Calculated properties

- Hf₂ZrMoN₄ (P3m1), (0001) biaxial strain, ε = -1%: DFT-PBEsol volume 11.2 Å^3/atom
- BiSbTe2 (P3m1), +1.2% uniaxial strain along [1-100]: DFT (LDA) volume 32.9 Å^3/atom
- CaFeCO₂ (P4/mmm): DFT-PBE volume 11.4 Å^3/atom
- WSnO₄ (Pnna): DFT-r2SCAN volume 13.7 Å^3/atom; vs observed: volume 13.65 Å³/atom (diffraction)
- InAg3O2 (Cmce), -1.5% biaxial strain in the (100) plane: DFT-PBEsol volume 18.6 Å^3/atom
- Cd₄SSeTe₂ (Pm), (001) biaxial strain, ε = +1.5%: PET-OMat-S (machine-learned potential) volume 32.5 Å^3/atom
- NiAg₃In₈ (C2), uniaxial strain ∥ [001]: +1%: DFT-PBEsol volume 20.8 Å^3/atom
- LiPO₂ (P3m1): r2SCAN+D3(BJ) volume 11.8 Å^3/atom
- ordered Zr₀.₅Hf₀.₅Si (Pmmm): MACE-MPA-0 (machine-learned potential) volume 18.1 Å^3/atom
- hieratite (potassium hexafluorosilicate), (001) biaxial strain, ε = +1%: DFT-r2SCAN volume 14.6 Å^3/atom; vs observed: unstrained K2SiF6 (Fm-3m): volume 14.99 Å³/atom (diffraction)
- PdCoB2 (Pmn21): DFT-PBE volume 9.2 Å^3/atom
- PbHfO₂S (P4/mmm), under an applied pressure of 10 GPa: PET-OMAD-S (machine-learned potential) volume 15.9 Å^3/atom
- Ru₃Al (Immm): DFT-PBE volume 13.8 Å^3/atom
- CdZn3Te4 (P3m1), +1.5% uniaxial strain along [0001]: Stillinger-Weber (force field) volume 29.9 Å^3/atom
- alpha-titanium aluminum carbide 312, (0001) biaxial strain, ε = -2%: PET-OMAD-S (machine-learned potential) volume 12.1 Å^3/atom
- ordered Mg₀.₅Cd₀.₅Se (P3m1): PET-OMat-S (machine-learned potential) volume 28.4 Å^3/atom
- ordered HfS₁.₅Se₀.₅ (P3m1): PBE+D3(BJ) volume 22.2 Å^3/atom
- GeHf2N4 (Pm): DFT-PBEsol volume 14.9 Å^3/atom
- ordered CoGe₀.₂₅Si₀.₇₅ (R3), (0001) biaxial strain, ε = -2.25%: DFT-PBEsol volume 10.6 Å^3/atom
- MoW2NbC4 (Pmm2), at 5 GPa: PET-OMAD-S (machine-learned potential) volume 10.4 Å^3/atom
- Sn₂Pt₂S₇Se (P3m1), (0001) biaxial strain, ε = -1.5%: PET-OMAD-S+D3(BJ) (machine-learned potential) (remark: doubtful: it relaxed to a cell whose proportions differ from the given one's by over 8%) volume 18.5 Å^3/atom
- MgScLuO₄ (I4mm): DFT (LDA) volume 10.7 Å^3/atom
- SiSe2 (P6222): DFT-PBE volume 32.7 Å^3/atom; vs observed: SiSe2 (Ibam): volume 28.28 Å³/atom (diffraction)
- Hf2ZrTiO8 (C222), +1.5% biaxial strain in the (001) plane: DFT-r2SCAN volume 13.6 Å^3/atom